First-principles data

With r2SCAN meta-GGA, we obtain for Cd3Mg2Te5 (space group R3m) (remark: without LO-TO splitting) a highest optical phonon frequency at Γ of 271 cm-1.

With r2SCAN meta-GGA, we obtain for monoclinic Ti₂TaAl₃ (space group P2/m) a formation energy of -0.41 eV atom⁻¹.

With TPSS, we obtain for orthorhombic ordered Sn₀.₁₂₅Ge₀.₆₂₅Si₀.₂₅ (space group Cmm2) a mean atomic volume of 24.2 Å^3/atom.

With MACE-MPA-0 (machine-learned potential), we obtain for monoclinic Rh₃PtGa₂ (space group P2/m) ((001) biaxial strain, ε = +3%) a mean atomic volume of 14.8 Å^3/atom.

With PBEsol+D3, we obtain for chloromagnesite (magnesium chloride) a mean atomic volume of 21.3 Å^3/atom. When it is measured, the volume is 21.88 Å³/atom (diffraction).

With TASK, we obtain for rhombohedral ordered Mg₀.₇₅Zn₀.₂₅Se (space group R-3m) a conduction-band effective mass of 0.34 m₀.

Calculations on monoclinic C₆Br₄O₆Ru₂ (space group C2/m) with PET-OMat-S+D3(BJ) (machine-learned potential) yield a mean atomic volume of 20.0 Å^3/atom.

Calculations on AgIn2PSe2 (space group I-4m2) with r2SCAN meta-GGA yield a theoretical Eg (direct) of 0.337 eV.

Calculations on orthorhombic Ni₂CuAl (space group Pmmm) with DFT (PBEsol) yield a formation energy of -0.37 eV atom⁻¹. Experimentally, Ni2CuAl (alloy, Pm-3m) has a formation enthalpy of -155.6 kJ/mol (high-temperature direct reaction calorimetry).

Calculations on rhombohedral BiTlSe₃ (space group R3m) with rVV10 yield a lowest optical phonon frequency at Γ (imaginary shown as negative) of 33.35 cm-1.

With r2SCAN meta-GGA, we obtain for Lu4N2O3 (space group C2/m) (on the lattice of La4N2O3) (remark: without LO-TO splitting) a highest optical phonon frequency at Γ of 494 cm-1.

Calculations on hexagonal nickel nitride (space group P6₃22) ((10-10)-plane biaxial strain: +2.4%, cell clamped out of plane) with DFT (PBEsol) (remark: without LO-TO splitting) yield a highest optical phonon frequency at Γ of 608 cm-1.

Calculations on cubic HfNiBi (space group F-43m) ((110) biaxial strain, ε = +1.5%) with r2SCAN meta-GGA (remark: without LO-TO splitting) yield a highest optical phonon frequency at Γ of 187 cm-1.

Calculations on hexagonal MoRh (space group P-6m2) (at the lattice parameters of RuRh) with WC yield an electronic DOS in a window of about ±0.2 eV centered on the Fermi energy of 0.862 states/eV per atom and an average vF of 5.170 10⁵ m/s.

With DFT (PBEsol), we obtain for Sn2Hg2ZnS5 (space group I-4m2) (remark: without LO-TO splitting) a highest optical phonon frequency at Γ of 282 cm-1.

Calculations on tetragonal CdHgZn₂S₄ (space group I-42m) (at the lattice parameters of MgHgZn₂S₄) with r2SCAN meta-GGA yield a static dielectric constant ε0 of 10.7.

With rVV10, we obtain for trigonal ordered GaSe₀.₅S₀.₅ (space group P3m1) (+0.5% axial strain in the [1-100] direction) an elastic strain energy of 0.159 meV/atom and a σ (uniaxial, tension positive) of 0.424 GPa.

With r2SCAN meta-GGA, we obtain for Sc4Pb3Ge (space group Cm) a mean atomic volume of 23.7 Å^3/atom.

With r2SCAN meta-GGA, we obtain for tetragonal SrMgO₂ (space group P4/nmm) a conduction-band effective mass of 0.56 m₀.

Calculations on tetragonal BaEu₄Cd (space group P4/mmm) with HISS (remark: doubtful: it relaxed to a cell whose proportions differ from the given one's by over 8%) yield a mean atomic volume of 48.1 Å^3/atom.

Calculations on V3Mo3Sn2 (space group R32) with AM05 yield an electronic DOS in a window of about ±0.2 eV centered on the Fermi energy of 0.469 states/eV per atom.

Calculations on cubic ZrRuFeSn (space group F-43m) with DFT-LDA (remark: without LO-TO splitting) yield a highest optical phonon frequency at Γ of 228 cm-1.

Calculations on tetragonal CuIn₄AlS₈ (space group P-42m) with r2SCAN meta-GGA (remark: without LO-TO splitting) yield a highest optical phonon frequency at Γ of 442 cm-1.

With r²SCAN+D4, we obtain for tetragonal SrCaSF₂ (space group P4/mmm) (superlattice with 2/2 periodicity) a mean atomic volume of 17.8 Å^3/atom.

Calculations on L21 NbRu₂Al (-0.8% axial strain in the [001] direction) with DFT (PBEsol) yield a mean atomic volume of 14.3 Å^3/atom. When unstrained NbRu2Al (Fm-3m) is measured, the volume is 14.43 Å³/atom (diffraction).

Calculations on cubic CaPdTe (space group F-43m) with MS1 yield a formation energy of -1.09 eV atom⁻¹.

With PBEsol+DMFT, we obtain for cubic NaAu₃TiS₄ (space group P-43m) a largest long-lived d-shell local moment in the paramagnetic state of 0.000 μ_B and a largest instantaneous d-shell magnetic moment of 1.527 μ_B.

With HSE06 hybrid DFT, we obtain for ilmenite-type NaNbO3 (space group R-3) (+2% biaxial strain in the (0001) plane, other dimensions held) a theoretical VBM–CBM gap of 5.52 eV. In the lab, unstrained NaNbO3 (Pbcm) shows a band gap of 3.4 eV (photoconductivity).

With rev-vdW-DF2, we obtain for monoclinic PbMg₄Te₂Se₃ (space group Cm) a theoretical Eg (direct) of 2.115 eV.

Calculations on rhombohedral ordered HgS₀.₈Te₀.₂ (space group R3m) with r²SCAN+D3(BJ)-ATM yield a mean atomic volume of 27.5 Å^3/atom.

Calculations on trigonal FrCsAg₂Te₂ (space group P-3m1) with DFT (PBEsol) yield a θD^el of 153.3 K.

With DFT (PBEsol), we obtain for tetragonal Pb₄ZnTeSe₄ (space group I4/m) a mean atomic volume of 27.4 Å^3/atom.